compound & symmetry & system & method & remark & result & lab value \\
\hline
SrCuGaN & P4/nmm, #129 & - & HISS+SOC & doubtful & density of electronic states g(E) within roughly 0.2 eV on either side of the Fermi level 0.207 states/eV per atom & - \\
AgCuZnSiSe$_4$ & I-4, #82 & - & TASK & - & conduction-band effective mass 0.19 m_0 & - \\
Sn$_8$GeSi & I-4, #82 & - & PBEsol & - & bulk modulus B$_0$ 47 GPa & - \\
IrAuSn$_4$ & P4/mmm, #123 & - & PET-OMat-S (machine-learned potential) & - & c$_{44}$ 12.59 GPa; Voigt-Reuss-Hill Poisson ratio ν$_{VRH}$ 0.405; speed of sound (longitudinal, polycrystalline) 3.142 km s⁻¹; shear sound speed (polycrystalline) 1.258 km s⁻¹; elastic Debye temperature θ$_D$ 147.4 K & - \\
NaLi$_2$SbBr$_6$ & R-3, #148 & - & HSE06 & - & heat of formation -1.31 eV/atom & - \\
InAl2As3 & Imm2 & -1.2% biaxial strain in the (001) plane & GFN1-xTB (tight binding) & without LO-TO splitting & highest phonon wavenumber at q = 0 (without LO–TO splitting) 381 1/cm & - \\
GaAl$_3$N$_4$ & P3m1, #156 & +2.4% axial strain in the [0001] direction & r²SCAN & - & E$_{strain}$ 6.802 meV atom⁻¹; σ (uniaxial, tension positive) 8.732 GPa & - \\
MgHf3N4 & Pm-3m & - & PBEsol & - & density of electronic states g(E) within roughly 0.2 eV on either side of the Fermi level 0.148 states/eV per atom; G$_{Hill}$ 194.8 GPa; polycrystalline Young's modulus (Hill) 469.8 GPa; c$_{11}$ 581.8 GPa; c$_{12}$ 108.7 GPa; c$_{44}$ 171.0 GPa & - \\
Cd3Sn2ZnO6 & C2 & - & r²SCAN & - & calculated energy band gap 1.68 eV & - \\
BaCaZnBi2 & Cmc21 & +0.5% biaxial strain in the (001) plane & PBEsol & without LO-TO splitting & highest phonon wavenumber at q = 0 (without LO–TO splitting) 215 1/cm & - \\
In$_3$Ge$_2$Bi$_2$ & C2/m, #12 & - & OFR2 & - & heat of formation 0.12 eV/atom & - \\
Zr$_2$PdSb$_3$ & P-4m2, #115 & - & HISS & - & softest optical mode frequency at q = 0 (negative if unstable) 55.05 1/cm & - \\
VGa$_2$F$_4$ & I4/mmm, #139 & - & PBEsol & - & bulk modulus B$_0$ 62 GPa & - \\
SnSiGe$_2$ & P3m1, #156 & +4.5% [1-100] uniaxial strain, lateral dimensions fixed & r²SCAN & - & softest optical mode frequency at q = 0 (negative if unstable) 36.07 1/cm & - \\
FeGaSi & F-43m, #216 & lattice parameters set to FeGaGe values & rSCAN & - & spin polarization near the Fermi level -25.60 %; max. atomic spin moment m$_s$ 1.872 μ_B & - \\
argutite (germanium dioxide) & - & under +1.5% shear between [001] and [100] & MACE-MPA-0 (machine-learned potential) & without LO-TO splitting & highest phonon wavenumber at q = 0 (without LO–TO splitting) 775 1/cm & unstrained GeO2 (rutile-type, P42/mnm): highest zone-centre phonon = 873 cm⁻¹ (300 K, micro-Raman spectroscopy) \\